Calculations on Ge₃Si (space group R-3m, No. 166) (+1.5% biaxial strain in the (0001) plane) with Tersoff (force field) yield a cell volume per atom of 22 Å³/atom.
With SCAN, we obtain for TiSi (space group Cmmm, No. 65) (+2% biaxial strain in the (001) plane) a cell volume per atom of 15 Å³/atom.
With DFT (r2SCAN), we obtain for MnTi3O4F6 (space group Fm-3m) a net magnetic moment μ of 0.0 μB per atom.
With DFT (PBE), we obtain for orthorhombic CsAlH₄ an electron effective mass of 1.08 m0.
With DFT (PBEsol), we obtain for MgZnGe₂O₆ (space group C2/c, No. 15) an enthalpy of formation of -1.9 eV per atom.
Calculations on B₃P₂As (space group Cm, No. 8) with r2SCAN+D3(BJ) yield a theoretical smallest direct gap of 1.520 eV.
With GFN1-xTB (tight binding), we obtain for SiGe (space group Cm, No. 8) a K0 of 77 GPa.
With DFT (r2SCAN), we obtain for Sc₂GaAlO₆ (space group Cm, No. 8) (-1% uniaxial strain along [010]) a maximum distance from Sc to its first-shell neighbors of 2.240 Å and an avg. transverse strain εT of 0.206 %.
Calculations on LiCuIn₂Te₄ (space group I-4, No. 82) (+1% biaxial strain in the (001) plane) with DFT (PBEsol) yield a directional harmonic mean hole mass ⟨1/mh*⟩⁻¹ of 0.203 m0, an E_strained − E_unstrained of 0.827 meV/atom and an average in-plane normal stress (+ tensile, − compressive) of 0.425 GPa.
With EAM (force field), we obtain for CoAg (space group Pm-3m) (remark: without LO-TO splitting) a maximum zone-center phonon frequency (no LO-TO splitting) of 211 1/cm.
With DFT (PBEsol), we obtain for CdZn₃Se₄ (space group Amm2, No. 38) a density ρ of 5.162 g/cm3, a mean nearest-neighbour distance of 2.458 Å, a lattice constant a of 4.073 Å, a lattice constant b of 9.794 Å, a unit-cell edge length c of 10.07 Å and an avg. NN distance at the Se site (4 neighbors) of 2.500 Å.
Calculations on CdHgZnTe₃ (space group P3m1, No. 156) with MACE-MPA-0 (machine-learned potential) yield an enthalpy of formation of -0.4 eV per atom.
With SevenNet-l3i5 (machine-learned potential), we obtain for TaNb₃As₂P₂ (space group Pmm2, No. 25) a lowest Γ-point phonon frequency excluding acoustic modes (imaginary reported as negative) of 66.21 1/cm.
Calculations on zinc-blende InP (space group F-43m, No. 216) (+1.2% biaxial strain in the (110) plane) with vdW-DF-cx yield an E_strained − E_unstrained of 2.817 meV/atom and an average in-plane normal stress (+ tensile, − compressive) of 1.432 GPa.
Calculations on CrMoC (space group P3m1) with DFT (PBE) yield a density ρ of 7.875 g/cm3, a mean nearest-neighbour distance of 2.018 Å, a lattice constant a of 2.953 Å, a unit-cell edge length c of 4.465 Å and an avg. NN distance at the Cr site (3 neighbors) of 1.970 Å.
Calculations on VSn₃S₇Se (space group P3m1, No. 156) with DFT-LDA yield a net magnetic moment μ of 0.1 μB per atom.
With GFN1-xTB (tight binding), we obtain for W₂Mo₂S₇Se (space group P3m1, No. 156) (remark: doubtful: it relaxed to a cell whose proportions differ from the given one's by over 8%) a cell volume per atom of 18 Å³/atom.
With MACE-MPA-0 (machine-learned potential), we obtain for Hf2ZrNbO8 (space group P-4m2) (-0.75% uniaxial strain along [110]) a cell volume per atom of 11 Å³/atom.
Calculations on NaYAsBr (space group R3m, No. 160) with DFT-LDA yield a low-frequency dielectric constant of 14.
In the lab, CoRh2O4 (Fd-3m) shows an ordered moment of 3.11 μB (for Co, at 4 K, by neutron diffraction, on a powder). Calculations on spinel CoRh₂O₄ (-0.75% biaxial strain in the (001) plane) with DFT (PBE) yield a largest atomic spin magnetic moment of 2.258 Bohr magnetons, an E_strained − E_unstrained of 1.097 meV/atom and an average in-plane normal stress (+ tensile, − compressive) of -1.796 GPa.
With DFT (r2SCAN), we obtain for RuNiSi₂ (space group P4/mmm, No. 123) (at 3 GPa) an electronic DOS in a window of about ±0.2 eV centered on the Fermi energy of 0.283 states/eV per atom and an avg. Fermi velocity vF of 5.260 10⁵ m/s.
Calculations on VMoC (space group P3m1, No. 156) with optB88-vdW (remark: doubtful: it includes the strain energy of another functional's geometry) yield an enthalpy of formation of -0.4 eV per atom.
Calculations on B3 AlAs (-0.8% biaxial strain in the (110) plane) with RPBE yield a directional harmonic mean hole mass ⟨1/mh*⟩⁻¹ of 0.226 m0, an E_strained − E_unstrained of 1.415 meV/atom and an average in-plane normal stress (+ tensile, − compressive) of -1.156 GPa.
In the lab, SrTiO3 (Pm-3m) shows a highest zone-centre phonon of 546 cm⁻¹ (cubic perovskite, earlier experimental reports). Calculations on cubic SrTiO₃ (space group Pm-3m, No. 221) with DFT (PBEsol) (remark: without LO-TO splitting) yield a maximum zone-center phonon frequency (no LO-TO splitting) of 533 1/cm.
With HSEsol, we obtain for Sr₂MnFeO₆ (space group P4/mmm, No. 123) (+2.25% shear strain between [110] and [001]) a theoretical band gap of 0.0 eV.
Calculations on LaYLu₂O₆ (space group Pm, No. 6) (+1% uniaxial strain along [100]) with revPBE yield a directional harmonic mean hole mass ⟨1/mh*⟩⁻¹ of 1.099 m0.
Calculations on GaAl₂ (space group C2/c, No. 15) (at 12 GPa) with DFT (PBEsol) yield a theoretical band gap of 0.0 eV.
With SevenNet-0+D3(BJ) (machine-learned potential), we obtain for MgSiNSb (space group P3m1, No. 156) (+1% uniaxial strain along [0001]) (remark: doubtful: it relaxed to a cell whose proportions differ from the given one's by over 8%) a cell volume per atom of 19 Å³/atom.
With DFT (PBEsol), we obtain for LiAgAuSn (space group F-43m, No. 216) an electronic DOS in a window of about ±0.2 eV centered on the Fermi energy of 0.227 states/eV per atom, a C11 of 84.39 GPa, a C12 of 86.93 GPa and a C44 of 46.91 GPa.
Calculations on CdMgTe₂ (space group P-6m2, No. 187) with DFT-LDA (remark: doubtful: it includes the strain energy of another functional's geometry) yield an enthalpy of formation of -0.3 eV per atom.
Calculations on NbCo₂Ni (space group P4/mmm, No. 123) with WC yield a net magnetic moment μ of 0.2 μB per atom.
With PBEsol+U, we obtain for KCrO2 (space group C2/m) a net magnetic moment μ of 0.0 μB per atom.